Compound, Space group, Case, Method, Remark, Result, experiment
LiRuBi2O6, "P21/c, #14", -, r2SCAN+rVV10, not the ground state, calculated largest spacing between adjacent energy levels near the Fermi level 0.228 eV; calculated highest occupied to lowest unoccupied eigenvalue gap 0.228 eV, -
In3Ga2Al3As8, "Cm, #8", -, HSE06 hybrid DFT, -, calculated largest spacing between adjacent energy levels near the Fermi level 1.204 eV; calculated highest occupied to lowest unoccupied eigenvalue gap 1.204 eV, -
TiSnSSe3, "P3m1, #156", -, CAM-B3LYP, -, calculated largest spacing between adjacent energy levels near the Fermi level 3.502 eV; calculated highest occupied to lowest unoccupied eigenvalue gap 3.502 eV, -
CuSiO3, "Pmma, #51", "Sb on the Cu site (SbCu), sublattice concentration 1/8", HSE06 hybrid DFT, "not the ground state; doubtful: the run may have ended in a false, metastable or unconverged electronic or spin state", calculated largest spacing between adjacent energy levels near the Fermi level 2.585 eV; calculated highest occupied to lowest unoccupied eigenvalue gap 0.141 eV, "undoped CuSiO3 (dehydrated dioptase, R-3): band gap 3.52 eV (powder, 300 K, UV-VIS reflectance)"
Rb2Ag4S3, C2/m, "Sb substituting for S (site 3 of 3), 1 in 12", r2SCAN meta-GGA, -, calculated largest spacing between adjacent energy levels near the Fermi level 0.366 eV; calculated highest occupied to lowest unoccupied eigenvalue gap 0.000 eV, -
Cd3Zn4Te7, "R3m, #160", "Ga on the Zn site (GaZn) (site 4 of 4), 25% Ga-doped", HSE06 hybrid DFT, doubtful, calculated largest spacing between adjacent energy levels near the Fermi level 0.206 eV, -
ramsdellite TiO2, -, -, TM, -, calculated largest spacing between adjacent energy levels near the Fermi level 2.687 eV; calculated highest occupied to lowest unoccupied eigenvalue gap 2.687 eV, TiO2 (TiO2(B)): band gap 3.0 eV (n-type)
CaMg2MnSe4, "Fmmm, #69", -, r2SCAN0, -, calculated largest spacing between adjacent energy levels near the Fermi level 3.390 eV; calculated highest occupied to lowest unoccupied eigenvalue gap 3.390 eV; highest spin moment of any atom 4.620 Bohr magnetons, -
Al4NP3, "Cm, #8", "Ge on the Al site (GeAl) (site 3 of 4), sublattice concentration 1/16", mBEEF, -, calculated largest spacing between adjacent energy levels near the Fermi level 0.924 eV; calculated highest occupied to lowest unoccupied eigenvalue gap 0.000 eV, -
In5AlAs6, "P31m, #157", -, DD-RSH-CAM, -, calculated largest spacing between adjacent energy levels near the Fermi level 0.832 eV; calculated highest occupied to lowest unoccupied eigenvalue gap 0.832 eV, -
GaBNP, -, "In on the Ga site (InGa) in a sheet, sublattice concentration 1/8", DFT-LDA, -, calculated largest spacing between adjacent energy levels near the Fermi level 1.468 eV; calculated highest occupied to lowest unoccupied eigenvalue gap 1.468 eV, -
La2Hf3O9, I23, -, OFR2, -, calculated largest spacing between adjacent energy levels near the Fermi level 2.892 eV; calculated highest occupied to lowest unoccupied eigenvalue gap 2.892 eV, -